When tetragonal La$_4$AuAl (No. 123) is calculated with DFT-PBEsol (remark: doubtful: the cells may differ in a second way, such as a distortion that only some of them made, so their differences needn't come from the stated change), the highest zone-center phonon frequency of the computed cell is 215.9 cm⁻¹.
We ran r²SCAN+D3(BJ) on trigonal HfZrTiTe$_6$ (No. 156) and found that its density of states within about 0.2 eV of the Fermi energy is 0.314 states/eV per atom.
We ran MACE-MPA-0 (machine-learned potential) on tetragonal VMnZn (No. 107) and found that its elastic stiffness c44 is 85.09 GPa, its Poisson's ratio (Hill) is 0.261, its polycrystalline P-wave velocity is 5.569 km s⁻¹, its shear sound speed (polycrystalline) is 3.168 km s⁻¹ and its Debye temperature from elastic constants is 446.1 K.
When Mo2BSn (P63/mmc) is calculated with DFT-HSE06, the computed band-gap energy is 0.00 eV.
We ran DFT-PBEsol on hexagonal TiZrCGe (No. 187) and found that its elastic stiffness c33 is 282.8 GPa, its elastic stiffness c44 is 117.7 GPa, its Poisson's ratio (Hill) is 0.235, its polycrystalline P-wave velocity is 6.813 km s⁻¹, its shear sound speed (polycrystalline) is 4.011 km s⁻¹ and its Debye temperature from elastic constants is 541.8 K.
When hexagonal SnSe (No. 186) is calculated with rVV10 (remark: without LO-TO splitting), the highest-frequency Γ mode without LO–TO splitting is 194 cm⁻¹.
When cubic MgTiAuLi (No. 216) is calculated with DFT-PBEsol, the elastic stiffness c44 is 88.56 GPa, the Poisson's ratio (Hill) is 0.232, the polycrystalline P-wave velocity is 4.925 km s⁻¹, the shear sound speed (polycrystalline) is 2.911 km s⁻¹ and the Debye temperature from elastic constants is 381.4 K.
We ran DFT-HSE06 on rhombohedral In$_3$Ga$_4$P$_6$As (No. 160) (+3% (0001) biaxial strain) and found that its lattice strain perpendicular to the (0001) planes is -1.389 %.
When monoclinic Li$_3$PSSe$_3$ (No. 8) is calculated with DFT-PBEsol, the shear sound speed (polycrystalline) is 1.741 km s⁻¹ and the Debye temperature from elastic constants is 209.7 K.
When rhombohedral ordered Sn$_{1.5}$Ge$_{1.5}$Pb$_2$ (No. 160) is calculated with DFT-r2SCAN, the lowest zone-center optical phonon frequency (negative if imaginary) is 17.31 cm⁻¹.
When Ba4MgSn (P4/mmm) is calculated with SevenNet-0 (machine-learned potential), the elastic stiffness c44 is 5.37 GPa and the Poisson's ratio (Hill) is 0.328.
When TiRu2RhAl2 (P4mm) is calculated with PET-OMat-S (machine-learned potential), the formation energy from the elements is -0.82 eV atom⁻¹.
When TiB2 (P6/mmm) is measured, the formation enthalpy is -328.5 kJ/mol (298 K, solute-solvent drop calorimetry). When AlB2-type TiB2 (P6/mmm) is calculated with DFT-PBEsol, the formation energy from the elements is -1.13 eV atom⁻¹.
We ran DFT-r2SCAN on hexagonal SnFe$_3$Ge$_2$ (No. 191) (ε = -1.5% along [11-20], all other strain components zero) and found that its lowest zone-center optical phonon frequency (negative if imaginary) is 67.29 cm⁻¹.
Experiment gives Cu2MgSnS4 (I-4) a band gap of 1.55 eV (film, optical absorption). We ran HSEsol on Cu2MgSnS4 (I-4) and found that its computed minimum direct energy gap is 1.436 eV.
When trigonal HfTaNbC$_3$ (No. 164) is calculated with DFT-HSE06, the density of states within about 0.4 eV of the Fermi energy is 0.243 states/eV per atom, the G$_{VRH}$ is 236.7 GPa, the polycrystalline Young's modulus (Hill) is 565.8 GPa, the elastic stiffness c11 is 617.2 GPa, the elastic stiffness c12 is 140.9 GPa and the elastic stiffness c13 is 170.7 GPa.
We ran DFT-PBEsol on triclinic BaB$_2$SiS$_6$ (No. 1) and found that its CBM effective mass is 0.47 m₀.
When ilmenite-type CdSnO$_3$ (+1.5% strain applied along the [11-20] axis) is calculated with DFT-PBEsol, the lowest zone-center optical phonon frequency (negative if imaginary) is 101.8 cm⁻¹.
We ran SevenNet-0 (machine-learned potential) on hexagonal Ta$_2$InC (No. 194) and found that its volume is 15.8 A^3/atom.
Measurements on unstrained GaPO4 (P3121) find a volume of 12.60 Å³/atom (173 K, diffraction). We ran DFT-PBEsol on GaPO4 (I-4) (+1% uniaxial strain along [110]) and found that its volume is 15.1 A^3/atom.
We ran DFT-r2SCAN on trigonal BaCdCu$_2$P$_2$ (No. 164) and found that its density of states within about 0.2 eV of the Fermi energy is 0.110 states/eV per atom.
When hexagonal NiInBi (No. 186) is calculated with PET-OMat-S (machine-learned potential) (remark: without LO-TO splitting), the highest-frequency Γ mode without LO–TO splitting is 178 cm⁻¹.
When orthorhombic V$_4$Pd (No. 69) is calculated with DFT-PBEsol, the density of states within about 0.2 eV of the Fermi energy is 1.208 states/eV per atom, the G$_{VRH}$ is 51.21 GPa, the polycrystalline Young's modulus (Hill) is 141.8 GPa, the Poisson's ratio (Hill) is 0.385, the polycrystalline P-wave velocity is 5.937 km s⁻¹ and the shear sound speed (polycrystalline) is 2.569 km s⁻¹.
When tetragonal ordered PbS$_{0.5}$Se$_{0.5}$ (No. 141) (external pressure of 1 GPa) is calculated with DFT-PBEsol (remark: without LO-TO splitting), the highest-frequency Γ mode without LO–TO splitting is 184 cm⁻¹.
We ran r²SCAN+rVV10 on monoclinic K$_2$Pb$_2$S$_3$ (No. 12) and found that its volume is 30.7 A^3/atom.
When monoclinic Mn$_4$ZnSSeTe$_3$ (No. 8) is calculated with DFT-r2SCAN (remark: not the ground state), the average of the 4 shortest interatomic distances from the Mn site is 2.670 Å.
When hexagonal RbKLiP (No. 186) is calculated with DFT-HSE06, the elastic stiffness c13 is 7.04 GPa, the elastic stiffness c33 is 4.51 GPa, the elastic stiffness c44 is 8.29 GPa, the Poisson's ratio (Hill) is 0.239, the polycrystalline P-wave velocity is 2.807 km s⁻¹ and the shear sound speed (polycrystalline) is 1.644 km s⁻¹.
When SnPbHgO2Cl2 (Cm) is calculated with DFT-r2SCAN, the formation energy from the elements is -1.11 eV atom⁻¹.
In the lab, LiO (P63/mmc) shows an optical gap of 3.0 eV (powder, 295 K, UV/Vis diffuse reflectance). We ran DFT-HSE06 on hexagonal LiO (No. 187) and found that its computed minimum direct energy gap is 4.659 eV.
We ran SCAN on tetragonal RbScO$_2$ (No. 122) (remark: doubtful: it includes the strain energy of another functional's geometry) and found that its formation energy from the elements is -2.97 eV atom⁻¹.
When rhombohedral Al$_5$N$_2$PAs$_2$ (No. 160) (external pressure of 4 GPa) is calculated with DFT-PBEsol (remark: without LO-TO splitting), the highest-frequency Γ mode without LO–TO splitting is 702 cm⁻¹.
When tetragonal BeZnS$_2$ (No. 115) (ε = +3% along [001], all other strain components zero) is calculated with optB88-vdW, the strain energy E$_s$ is 5.631 meV per atom and the σ$_{uniaxial}$ (tensile > 0) is 3.700 GPa.